Simulation summary

Measurements on Co2FeAl (alloy, Pm-3m) find a formation enthalpy of -90 kJ/mol (298 K, high-temperature direct synthesis calorimetry). Within r²SCAN, Co2FeAl (F-43m) is found to have a formation energy of -0.38 eV per atom.

Mg5V3O8 (P2, monoclinic) was studied in r²SCAN+U, where its largest atomic moment equals 2.19 μB, its magnetisation equals 0.00 T and its lead of parallel spins over the best other order equals -216 meV per magnetic atom.

Within r²SCAN, CdFeF5 (Immm) is found to have a volume of 14.5 Å³ per atom.

Within HSE06, LiSrNbO4 (I-4, tetragonal) is found to have a formation energy of -2.77 eV per atom.

Cs4AgCl5 (C2, monoclinic) was studied in r²SCAN+rVV10, where its net magnetic moment equals 0.00 μB per atom.

Pb6Mg2Ge11O30 (P3, trigonal) was studied in a learned potential, at 300 K with vibrations, on a structure that the potential relaxed and DFT didn't, where its volume at 300 K with vibrations by a learned potential equals 12.94 Å³ per atom.

CsVF4 (P4/mmm, tetragonal) was studied in r²SCAN+U, where its largest atomic moment equals 1.50 μB, its magnetisation equals 0.00 T and its lead of parallel spins over the best other order equals -19 meV per magnetic atom.

Within GGA-PBE, ScCuSn (F-43m) is found to have a net magnetic moment of 0.00 μB per atom.